Calculated properties

1. NbMoPd (P4/nmm), (001) biaxial strain, ε = -2%: LAK theoretical E<sub>gap</sub> 0.0 eV
2. CaZrN2 (R-3m), at 1.5 GPa: HSE06 hybrid DFT theoretical E<sub>gap</sub> 1.4 eV
3. Cu2Sb-type manganese aluminum germanide (P4/nmm), uniaxial [001] strain of +1%: WC theoretical E<sub>gap</sub> 0.0 eV [experiment: unstrained MnAlGe (P4/nmm): band gap 0 eV (metallic, no gap)]
4. Cd<sub>2</sub>SSe (Pmn2<sub>1</sub>): LAK theoretical E<sub>gap</sub> 1.5 eV
5. YCd<sub>2</sub>BiO<sub>6</sub> (R3): HISS theoretical E<sub>gap</sub> 3.7 eV
6. GaAlB<sub>2</sub>N<sub>4</sub> (Pm): mTASK theoretical E<sub>gap</sub> 5.2 eV
7. In4GaSb5 (Imm2): sX-LDA (remark: doubtful: the gap is so narrow that the bands may be crossed or inverted) theoretical E<sub>gap</sub> 0.0 eV [experiment: Ga0.2In0.8Sb (alloy, F-43m): band gap 0.23 eV (polycrystal, 300 K, electrical and optical)]
8. Mn<sub>2</sub>CoSn<sub>3</sub> (Cmmm): HSE06 hybrid DFT theoretical E<sub>gap</sub> 0.0 eV